PBE+D3(BJ) run on WMoSe4 (space group Pmma), sheet, 2 layers finished: valence band maximum below the vacuum level = 5.0 eV
PBEsol run on orthorhombic NbTiSi2 (space group Cmmm), (010) face, slab thickness = 4.5 Å finished: mean nearest-neighbor separation = 2.570 Å, z_max − z_min of the slab's atomic positions = 2.094 Å, minimum nearest-neighbour distance = 2.558 Å
HSE03 run on tetragonal ordered Sc0.5Al0.5N (space group P4/mmm) (remark: doubtful: it includes the strain energy of another functional's geometry) finished: ΔE_mix vs. Fm-3m ScN and Fm-3m AlN = 209.5 meV per atom
r²SCAN run on orthorhombic ordered Sn0.5Si0.5O2 (space group P21212), (010) face, slab thickness = 4.9 Å finished: γ_surf = 0.9 J/m^2
HSE06 run on ordered BiSbS1.5Te1.5, two-dimensional structure finished: theoretical largest energy gap near the Fermi level = 1.181 eV, theoretical E_gap (HOMO-LUMO) = 1.181 eV
PW91 run on trigonal Al6As2PSb3 (space group P31m) (remark: doubtful: the gap is so narrow that the bands may be inverted) finished: directionally averaged hole effective mass (harmonic mean) = 0.228 m0
PBE run on trigonal NbVCN (space group P3m1), (11-20) face, slab thickness = 7.3 Å finished: mean nearest-neighbor separation = 2.025 Å, z_max − z_min of the slab's atomic positions = 5.813 Å, minimum nearest-neighbour distance = 1.884 Å
SevenNet-0 (machine-learned potential) run on TlInBi2 (space group Pmma), (100) surface, 4.8 Å film finished: γ_surf = 0.2 J/m^2
HSE06@PBE run on rhombohedral ordered LiTa0.5Nb0.5O3 (space group R-3), (11-20) face, slab thickness = 7.8 Å finished: theoretical electronic band gap = 4.6 eV
PBEsol run on GeSe, thallium incorporated on the germanium sublattice (Tl_Ge) in a sheet, with 5.56% thallium (remark: doubtful) finished: electron work function = 4.5 eV
MACE-MPA-0+D3(BJ) (machine-learned potential) run on anticotunnite Na2S finished: average volume per atom = 20 Å³ per atom [experimental value: Na2S (Fm-3m): volume = 23.39 Å³/atom (diffraction)]
PBEsol run on MnFe, (101) film, about 8 Å thick ({111} on the underlying cubic axes), with Pt for the outermost Mn (remark: doubtful: the cells may be in different spin or electronic states, so their differences needn't come from the stated change) finished: electron work function = 5.5 eV
PBEsol run on orthorhombic ordered Ga0.5Al0.5P0.5As0.5 (space group Pmm2), neutral gallium-site vacancy (V_Ga), 32 atoms per supercell (remark: doubtful: the moment doesn't fit the electron count, so bands are partly filled on this k-mesh) finished: total spin moment m_s of the cell = 1.714 μ_B, maximum local spin moment = 0.147 μ_B
PBEsol run on L12 AgPt3 (space group Pm-3m) finished: v_t (polycrystal) = 1.993 km s⁻¹, Debye temperature (elastic) = 269.3 K
LDA run on tetragonal AlZr2 (space group I4/mcm) finished: theoretical electronic band gap = 0.0 eV [experimental value: AlZr2 (phase not stated): band gap = 0 eV (metallic, no gap)]
PBE+D3 run on 2H-CuInO2 (space group P63/mmc), neutral In vacancy, 32-atom cell finished: total spin moment m_s of the cell = 3.061 μ_B, maximum local spin moment = 0.255 μ_B